Calculations on InAl4Sb5 (space group R3m) with DFT (PBE) yield a calculated band gap of 0.6 eV.

Calculations on zinc-blende InP with r²SCANh yield a calculated band gap of 1.4 eV. Measurements on it find a band gap of 1.35 eV (cubic (-43m)).

Calculations on zinc-blende MgSe with r²SCAN+D3(BJ) yield a calculated band gap of 3.4 eV. In experiments on it, the band gap is 4.05 eV (zinc blende, 300 K).

Calculations on the (100) surface of anhydrite II (CaSO4) (film thickness 10.5 Å) with r2SCAN meta-GGA yield a calculated band gap of 6.4 eV.

With HSE06 hybrid DFT, we obtain for the (111) antifluorite Li2Se surface (space group Fm-3m) (film thickness 6.9 Å) a calculated band gap of 4.0 eV.

Calculations on the (11-20) surface of GaAl3O6 (space group R-3) (9.8 Å film) with HSE06 hybrid DFT yield a calculated band gap of 5.2 eV. Experimentally, GaAl3O6 (alloy, R-3c) has a band gap of 7.88 eV (film, XPS energy-loss onset).

With DFT (PBEsol), we obtain for In2Ga (space group Fmmm) a calculated band gap of 0.0 eV.

Calculations on the (110) TiWRu2 surface (space group P4/mmm) (film thickness 8.4 Å) with r2SCAN meta-GGA yield a calculated band gap of 0.0 eV.

With HSE06@PBE, we obtain for the (100) surface of beta-Ga2O3 (space group C2/m) (11.9 Å film) a calculated band gap of 3.9 eV. As measured, bulk Ga2O3 (β, C2/m) has an optical gap of 4.7 eV (single crystal, (100) face, UV transmission).

Calculations on marcasite-type FeP2 with HSEsol yield a calculated band gap of 1.6 eV. When it is measured, the band gap is 0.37 eV.

With HSE06@PBE, we obtain for the (001) wolframite-type MgWO4 surface (film thickness 7.4 Å) a calculated band gap of 4.6 eV. Experimentally, bulk MgWO4 (P2/c) has a band gap of 4.95 eV (77 K, excitation threshold of thermally stimulated luminescence).

Calculations on Sr2MnO4 (space group I4/mmm) with r2SCAN meta-GGA (remark: not the ground state; doubtful: so small a gap may close between the k-points) yield a calculated band gap of 0.0 eV.

Calculations on a sheet of In2TeSe (space group R3m) (1 layer) with PBE+D3(BJ) yield a calculated band gap of 1.1 eV.

With HSE06@PBE, we obtain for a (010) film of Ga2AlNP2 (about 7 Å thick (on the ordered crystal's own axes), with As for the outermost P) a calculated band gap of 2.5 eV.

With HSE06@PBE, we obtain for BaNa2S2 (space group P-3m1) a calculated band gap of 3.9 eV.

With HSE06 hybrid DFT, we obtain for the (100) surface of Cs2FI (space group P4/mbm) (13.1 Å film) a calculated band gap of 3.3 eV.